## Ba2RuVO6 in P4/mmm, No. 123, +2% uniaxial strain along [110]
MACE-MPA-0 (machine-learned potential) results
volume per atom: 13.3 Å³/atom

## LiAgTa2O6 in R3, No. 146, -3% biaxial strain in the (0001) plane, other dimensions held
MACE-MPA-0 (machine-learned potential) results
elastic strain energy: 21.73 meV/atom
avg. in-plane stress (+ = tension): -10.79 GPa

## Ti3CN2 in Immm, No. 71, +2.4% biaxial strain in the (010) plane
GFN1-xTB (tight binding) results
elastic strain energy: 13.62 meV/atom
avg. in-plane stress (+ = tension): 8.922 GPa

## TaNb2CO2 in Cm, No. 8
DFT-PBE results
density ρ: 9.982 g/cm³
average nearest-neighbor distance: 2.234 Å
lattice parameter along the a axis: 7.862 Å
b-axis lattice constant: 2.969 Å
cell parameter along the c axis: 5.946 Å
β (conventional cell): 100.0 degrees

## KBa2Ni3O6 in Fmmm
PBE+U results
volume per atom: 15.2 Å³/atom

## SiO2 in Pna2_1, No. 33, +3% biaxial strain in the (001) plane, other dimensions held
PBE+D3(BJ) results
remark: doubtful
orientationally averaged effective hole mass (harmonic average): 1.797 m_0

## ordered Zn0.5Cd0.5SnO3 in R3, No. 146, +3.6% uniaxial strain along [0001]
DFT-PBE results
volume per atom: 13.0 Å³/atom

## ZrCl in F-43m, No. 216
DFT (LDA) results
remark: doubtful
average band velocity magnitude at E_F: 3.836 10⁵ m/s

## wurtzite InAs, +1.5% biaxial strain in the (0001) plane
DFT-PBE results
strain perpendicular to the (0001) plane: -0.781 %

## MgZr3 in Pm-3m, No. 221
LDA (VWN)+SOC results
remark: doubtful
average band velocity magnitude at E_F: 2.405 10⁵ m/s

## WSSe, two-dimensional structure
DFT-PBE results
remark: doubtful
ionisation energy: 5.76 eV

## ScAlO3 in C2/m, No. 12, -2% uniaxial strain along [010]
DFT-PBE results
elastic strain energy: 4.266 meV/atom
uniaxial stress (tension positive): -6.213 GPa

## LaAlO3 in I4/mcm, No. 140
DFT-PBEsol results
calculated band gap: 3.48 eV
lab value: LaAlO3 (R-3c): band gap = 5.6 eV (single crystal, optical measurement)

## ordered Ge0.8Si0.2 in R-3m, No. 166
PET-OMat-S (machine-learned potential) results
compression modulus: 61 GPa

## ordered Hf0.25Zr0.25Ti0.5Si in Pm, No. 6, +3% uniaxial strain along [001]
PET-OMAD-S (machine-learned potential) results
elastic strain energy: 6.789 meV/atom
uniaxial stress (tension positive): 4.435 GPa

## ZrGeSi2Se8 in I-4, No. 82
MACE-MPA-0 (machine-learned potential) results
volume per atom: 23.5 Å³/atom